rock-salt SrS (Fm-3m): theory against experiment

Bulk modulus. Calculations give 58.63 GPa with DFT (LDA), 48.65 GPa with DFT-PBE, 51.4 GPa with PET-OMAD-S (machine-learned potential), 50.46 GPa with AM05, 51.52 GPa with DFT-HSE06, 56.98 GPa with PET-OMAD-S+D3(BJ) (machine-learned potential), 52.93 GPa with MACE-MPA-0+D3(BJ) (machine-learned potential), 54.62 GPa with PET-MAD-S 1.6+D3(BJ) (machine-learned potential), 53.33 GPa with PET-MAD-S 1.6 (machine-learned potential), 53.3 GPa with DFT-PBEsol, 52.6 GPa with SevenNet-l3i5+D3(BJ) (machine-learned potential), 54 GPa with r2SCAN+rVV10, 52.4 GPa with DFT-r2SCAN and 51.61 GPa with rev-vdW-DF2. Measurements give 58 GPa.

Static dielectric constant. Calculations give 10.4 with HSEsol, 10.48 with DFT-r2SCAN, 11.24 with DFT (LDA), 10.9 with revPBE+D3, 10.2 with r2SCAN and r2SCAN+rVV10, 10.24 with r2SCAN+D3(BJ)-ATM, 12.5 with BLYP, 11.5 with DFT-PBEsol, 10.6 with DFT-HSE06, 11.9 with DFT-PBE, 10.6 with PBE0, 11.2 with B3LYP, 12.7 with RPBE and 10.2 with r2SCAN+rVV10. Measurements give 9.4.

LO phonon. Calculations give 291 cm⁻¹ with revPBE+D3, 289 cm⁻¹ with PBE0, 291 cm⁻¹ with DFT (LDA), 271 cm⁻¹ with revPBE, 291 cm⁻¹ with r2SCAN+D4, 294 cm⁻¹ with r2SCAN+D3, 292 cm⁻¹ with r2SCANh, 287 cm⁻¹ with PBE+D3, 289 cm⁻¹ with DFT-r2SCAN, 284 cm⁻¹ with DFT-PBEsol, 277 cm⁻¹ with DFT-PBE, 302 cm⁻¹ with HSE06+D3, 293 cm⁻¹ with r2SCAN+rVV10 and 288 cm⁻¹ with DFT-HSE06. Measurements give 282 cm⁻¹ and 284 cm⁻¹ (NaCl type).

Thermal expansion at 300 K. Calculations give 13.9 10⁻⁶/K with r2SCAN, fully quasi-harmonic, 13.35 10⁻⁶/K with DFT-PBEsol, 14.3 10⁻⁶/K with PBEsol, fully quasi-harmonic, 14.51 10⁻⁶/K with DFT-PBE, 13.4 10⁻⁶/K with PBEsol, quasi-harmonic to first order, 13 10⁻⁶/K with r2SCAN, quasi-harmonic to first order, 12.23 10⁻⁶/K with DFT (LDA), 14.31 10⁻⁶/K with PET-OMAD-S (machine-learned potential) and 12.88 10⁻⁶/K with DFT-r2SCAN. Experiment gives 14 10⁻⁶/K (rock salt, 298 K).

Band gap. Calculations give 5.06 eV with QSGW, on the r2SCAN+rVV10 structure, 3.67 eV with mBJ, 4.11 eV with GW (G0W0 from LDA), 2.69 eV with BLYP, 3.95 eV with GW (G0W0 from PBE), 2.89 eV with r2SCAN+D3, 4.15 eV with PBE0, 3.40 eV with HSE06 with spin-orbit coupling, on the r2SCAN+rVV10 structure, 4.25 eV with DD-r2SCANH with spin-orbit coupling, on the r2SCAN+rVV10 structure, 4.38 eV with GW (G0W0 from r2SCAN), 2.21 eV with DFT (LDA), 3.86 eV with GW (G0W0 from PBEsol), 2.90 eV with DFT-r2SCAN and 4.52 eV with QSGW with the vertex, on the r2SCAN+rVV10 structure. Experiment gives 4.1 eV.

Lattice constant a. Calculations give 6.033 Å with DFT-HSE06, 5.985 Å with vdW-DF-cx, 6.008 Å with SCAN, 5.998 Å with AM05, 6.144 Å with vdW-DF2, 6.034 Å with PBE0, 5.975 Å with revPBE+D3, 5.977 Å with HSEsol, 5.904 Å with DFT (LDA), 5.976 Å with DFT-PBEsol, 6.047 Å with DFT-r2SCAN, 6.032 Å with r2SCAN0, 6.062 Å with DFT-PBE and 6.136 Å with RPBE. In the lab it is 6.02 Å.